Calculated properties

| Formula | Symmetry | Case | Theory | Remark | Result | measured |
|---|---|---|---|---|---|---|
| Bi2O2S | I4/mmm | - | HSEsol | - | calculated direct gap E_g,dir 2.282 eV | - |
| polar orthorhombic HfO₂ | Pca2₁, No. 29 | - | rev-vdW-DF2 | - | calculated direct gap E_g,dir 4.598 eV | HfO2 (phase not stated): smallest direct gap = 5.9 eV |
| MnCuO₃ | R3̄, No. 148 | - | PBE+U | - | maximum site-projected spin moment 3.370 μ_B | - |
| CuSbOS | R3m, No. 160 | under 8 GPa | GGA-PBE | - | wavenumber of the lowest-lying optical phonon at the Brillouin zone centre (negative if imaginary) 71.98 1/cm; mean electronic dielectric constant ε_∞ 11.51; directionally averaged long-wavelength refractive index 3.393 | - |
| RuLaSrBaO₆ | R3, No. 146 | under biaxial strain of -4.5% in the (0001) plane, other dimensions fixed | AM05 | - | maximum site-projected spin moment 1.838 μ_B | - |
| ScNiBi | F-43m | on the lattice of ScNiSb | PBEsol+U | - | magnetic moment per atom 0.0 μB per atom | - |
| ordered In₀.₃₇₅Ga₀.₆₂₅Se | - | sheet, biaxial strain ε_∥ = +2% | HSE06@PBE | - | calculated direct gap E_g,dir 2.352 eV | - |
| ferroelectric NbLiO₃ | - | - | LDA | - | B_0 127 GPa | bulk modulus = 112 GPa |
| AlIn₃P₃As | Amm2, No. 38 | in the unit cell of In₃AlP₃Sb | LDA | - | density of states within about 0.2 eV of the Fermi energy 0.502 states/eV per atom | - |
| AlB₂ | P6/mmm, No. 191 | - | r²SCAN | - | unit cell dimension a 2.994 Å; unit-cell parameter c 3.255 Å; crystallographic density D_x 3.194 g/cc; average distance from each atom to its closest neighbor 1.944 Å | a = 3.006, c = 3.254 Å (295 K, powder XRD), density = 3.19 g/cm³ (298 K) |
| ordered RuGe₀.₅Si₀.₅ | P2₁/m, No. 11 | - | GGA-PBE | - | density of states within about 0.2 eV of the Fermi energy 0.693 states/eV per atom | - |
| In | I4/mmm, No. 139 | - | PET-OMAD-S (machine-learned potential) | doubtful | C44 13.24 GPa; Poisson's ratio (Hill) 0.436; polycrystalline longitudinal elastic wave velocity v_l 2.575 km s⁻¹; polycrystalline transverse sound velocity 0.865 km s⁻¹; elastic Debye temperature θ_D 99.37 K | C44 = 6.6 GPa (tetragonal), Poisson's ratio = 0.455 (A6 (tetragonal)), longitudinal speed of sound = 2.5 km/s, transverse speed of sound = 0.91 km/s, Debye temperature = 110 K (tetragonal, calorimetric) |
| MnCrAs₂ | Pnnm, No. 58 | - | GGA-PBEsol | - | unit cell dimension a 5.394 Å; cell length b 6.233 Å; unit-cell parameter c 3.576 Å; crystallographic density D_x 7.093 g/cc; average distance from each atom to its closest neighbor 2.467 Å | - |
| TiZrP₂Cl₂ | - | sheet | GGA-PBEsol | doubtful | ionization potential 6.2 eV | - |
| PtHf₄S₈TeSe | - | sheet, biaxial strain ε_∥ = +1.5% | GGA-PBE | - | conduction band minimum below the vacuum level 5.0 eV | - |
| CuCoLaSi₂ | I4̄m2, No. 119 | - | PET-OMat-S (machine-learned potential) | - | B_0 111 GPa | - |